Computed values

Formula & Symmetry & Case & experimental value & Functional & Remark & Result \\
\hline
D022 TiAl$_3$ & - & Al-site Hg (HgAl) (site 2 of 2), 1/27 substitution & - & PBE & doubtful: it includes the strain energy of another functional's geometry & substitutional energy 1.11 eV \\
NbWSi4 & - & (010) film, about 12 Å thick ({001} on the underlying tetragonal axes), with Ge for the outermost Si & - & PBE & - & average DOS within approximately ±0.2 eV of the Fermi level 0.482 states/eV per atom \\
ordered In$_{0.8}$Al$_{0.2}$As & Cm, No. 8 & - & - & PBE & without LO-TO splitting & top zone-centre optical mode 324 1/cm \\
NiPt & R$\bar{3}$m, No. 166 & (11$\bar{2}$0) slab, d$_{slab}$ = 9.4 Å & - & PBEsol & - & average DOS within approximately ±0.2 eV of the Fermi level 1.596 states/eV per atom; spin polarization ratio near the Fermi energy -60.61 %; maximum local spin moment 0.888 Bohr magnetons \\
zinc-blende InP & F-43m & (110) surface, 6.2 Å film & ionisation energy = 5.85 eV ((110) face, photoemission) & PBE & - & ionisation energy 5.21 eV \\
TiSnSe$_4$ & P3m1, No. 156 & Ti-site vanadium, 1/4 substitution & - & PBE+D3(BJ) & - & total magnetic moment per cell 1.062 Bohr magnetons; maximum local spin moment 1.283 Bohr magnetons \\
ordered Hf$_{0.5}$Zr$_{0.5}$S$_2$ & P2$_1$/m, No. 11 & - & - & PBEsol & - & cell length a 6.498 Å; b-axis lattice constant 3.751 Å; lattice parameter c 10.06 Å \\
ordered In$_{0.5}$Al$_{0.5}$Sb & R3m, No. 160 & (11$\bar{2}$0) slab, d$_{slab}$ = 9.1 Å & - & revTPSS & - & conduction band minimum below the vacuum level 3.91 eV \\